Calculated properties

matlockite-type BaClF (space group P4/nmm) by DFT-r2SCAN => c lattice constant 7.238 angstrom [experiment: a = 4.394, c = 7.225 Å (diffraction)]
corundum-type titanium(III) oxide (space group R-3c) by DFT-r2SCAN => c lattice constant 13.745 angstrom [experiment: a = 5.149, c = 13.642 Å (corundum, 298 K)]
hexagonal AuYGe (space group P63mc) by DFT-r2SCAN => c lattice constant 7.412 angstrom [experiment: a = 4.41, c = 7.309 Å (diffraction)]
α-tin monoxide by DFT-PBE => c lattice constant 5.074 angstrom [experiment: a = 3.802, c = 4.836 Å (tetragonal)]
C16 Zr2Ni (space group I4/mcm) by DFT-r2SCAN => c lattice constant 5.242 angstrom [experiment: a = 6.483, c = 5.267 Å (CuAl2 (C16) type, 298 K)]
tetragonal Au2Zr (space group I4/mmm) by DFT-r2SCAN => c lattice constant 8.822 angstrom [experiment: a = 3.544, c = 8.732 Å (MoSi2 type)]
hexagonal Pb3Sc5 (space group P63/mcm) by DFT-r2SCAN => c lattice constant 6.190 angstrom [experiment: a = 8.467, c = 6.158 Å (diffraction)]
C14 Laves phase Fe2Nb (space group P63/mmc) by DFT-r2SCAN => c lattice constant 7.949 angstrom [experiment: a = 4.834, c = 7.88 Å (hexagonal)]
chalcopyrite MgSiP2 (space group I-42d) by DFT-PBEsol => c lattice constant 10.088 angstrom [experiment: a = 5.72, c = 10.12 Å (chalcopyrite, 298 K)]
tetragonal Ag2Lu (space group I4/mmm) by DFT-PBE => c lattice constant 9.183 angstrom [experiment: a = 3.628, c = 9.113 Å (MoSi2 type)]
tetragonal tin(IV) fluoride (SnF4) (space group I4/mmm) by DFT-PBE => c lattice constant 8.810 angstrom [experiment: a = 4.05, c = 7.93 Å (tetragonal)]
beta-potassium borohydride by DFT-r2SCAN => c lattice constant 6.556 angstrom [experiment: a = 4.684, c = 6.571 Å (diffraction)]
AlB2-type zirconium diboride (space group P6/mmm) by DFT-PBEsol => c lattice constant 3.508 angstrom [experiment: a = 3.169, c = 3.531 Å (C32 (AlB2 type))]
ScSI (space group Pmmn) by DFT-PBE => c lattice constant 10.067 angstrom
Tl2CdSnSe4 (space group I-42m) by DFT-r2SCAN => c lattice constant 6.935 angstrom [experiment: a = 8.049, c = 6.857 Å (polycrystal, powder X-ray diffraction)]
rhombohedral BaLiB9O15 (space group R-3c) by DFT-PBE => c lattice constant 17.245 angstrom [experiment: a = 10.982, c = 17.067 Å (diffraction)]
CaTa4O11 (space group P6322) by DFT-r2SCAN => c lattice constant 12.292 angstrom [experiment: a = 6.23, c = 12.22 Å (calciotantite)]
ilmenite iron(II) titanate by DFT-PBEsol => c lattice constant 13.870 angstrom [experiment: a = 5.09, c = 14.06 Å (E2_2)]
rhombohedral thallium(I) oxide (Tl2O) (space group R-3m) by DFT-r2SCAN => c lattice constant 39.441 angstrom [experiment: a = 3.516, c = 37.67 Å (trigonal)]
stibnite antimony trisulfide (space group Pnma) by DFT-r2SCAN => c lattice constant 11.403 angstrom [experiment: a = 11.32, b = 3.833, c = 11.233 Å (diffraction, on the paper's own axes)]
rutile (titanium dioxide) by DFT-PBEsol => c lattice constant 2.938 angstrom [experiment: a = 4.58, c = 2.95 Å (rutile)]
Tl6SeI4 (space group P4/mnc) by DFT-PBEsol => c lattice constant 9.619 angstrom [experiment: a = 9.18, c = 9.68 Å]
pyrophanite (manganese titanate) by DFT-PBEsol => c lattice constant 14.085 angstrom [experiment: a = 5.155, c = 14.18 Å (pyrophanite, ilmenite type, 298 K, X-ray diffraction)]
D8₈ Mn5Si3 by DFT-PBE => c lattice constant 4.641 angstrom [experiment: a = 6.91, c = 4.81 Å (D8_8)]
trigonal Cd2EuP2 (space group P-3m1) by DFT-PBEsol => c lattice constant 6.904 angstrom [experiment: a = 4.325, c = 7.177 Å (trigonal CaAl2Si2-type, 298 K, XRD)]
perovskite gadolinium scandate by DFT-PBE => c lattice constant 5.510 angstrom [experiment: a = 5.742, b = 7.926, c = 5.482 Å (diffraction, on the paper's own axes)]
hexagonal Co3Nb (space group P63mc) by DFT-PBEsol => c lattice constant 15.215 angstrom